Computed values

BaPbTi2O6 [I4mm] by PBEsol → average volume per atom 12.7 Å³/atom
Pb3S2Se [P-3m1], neutral Pb vacancy (next to 3 S and 3 Se), 24-atom cell, from the pure elements by PBE → defect formation energy 2.33 eV
ordered Sn0.125Si0.875 [P3m1], Ga on the Si site (site 1 of 7), 1-in-28 replacement by PBEsol → mean density of states in a window of roughly ±0.4 eV centred on E_F 0.092 states/eV per atom
MnP-type iridium monosilicide [Pnma] by PBEsol → average volume per atom 14.0 Å³/atom [experimental value: volume 13.99 Å³/atom (diffraction)]
ordered In0.5Ga0.25Al0.25As [R3m], Cd on the Ga site, 1-in-4 replacement by PBEsol → length of lattice vector a 4.164 Å, lattice parameter c 41.06 Å, avg. dopant–NN distance (4 neighbors) 2.594 Å, relative change in volume per atom 0.889 %
BiLi2NbO6 [R3], Sn on the Bi site, 1-in-4 replacement by PBE → largest local spin magnetic moment μ_spin 0.059 Bohr magnetons
MoS3SeV [P3m1], neutral S monovacancy (site 3 of 3), 24-atom host supercell by PBE+D3(BJ) → mean density of states in a window of roughly ±0.4 eV centred on E_F 0.368 states/eV per atom, spin polarization around the Fermi energy -23.51 %, total magnetization of the cell 2.987 Bohr magnetons, largest local spin magnetic moment μ_spin 0.679 Bohr magnetons
HfO4Sn (001) surface [P2_1/c], film thickness 10.7 Å by PBE0@PBE → electron affinity (EA) 3.45 eV
HfZrSe3Te [Pm], sheet, 1 layer by PBE+D3(BJ) → average nearest-neighbor distance ⟨d_NN⟩ 2.705 Å, vertical distance between the top and bottom atoms 3.466 Å, length of lattice vector a 3.767 Å, b-axis length 6.556 Å
MoW2 (10-10) surface [P-3m1], film thickness 7.7 Å by PBEsol → surface formation energy 3.79 J/m^2
ordered In0.8Ga0.2Sb (11-20) surface [R3m], film thickness 7.0 Å by PBE → theoretical minimum vertical band gap 0.631 eV [experimental value: bulk In0.8Ga0.2Sb (alloy, F-43m): band gap 0.23 eV (polycrystal, 300 K, electrical and optical)]
sapphire (alumina), (10-11) slab, film thickness 7.9 Å by HSE06@PBE → electron affinity (EA) 3.22 eV [experimental value: Al2O3 (phase not stated): electron affinity 1 eV]
HfN4SiZr [I2_12_12_1] by MACE-MPA-0 (machine-learned potential) → bulk elastic modulus 154 GPa
gallium nitride (10-10) surface, film thickness 5.6 Å by HSE06@PBE → theoretical E_gap 2.95 eV [experimental value: bulk GaN (hexagonal, P63mc): band gap 3.5 eV (0 K)]
gray arsenic [R-3m], two-dimensional (2D) nanosheet, 3-layer slab by PBE+D3(BJ) → average nearest-neighbor distance ⟨d_NN⟩ 2.518 Å, vertical distance between the top and bottom atoms 8.304 Å, average interlayer spacing 3.486 Å
CoFe3NiPt (010) surface [Amm2], film thickness 5.6 Å by r2SCAN → net spin moment 2.05 μB per atom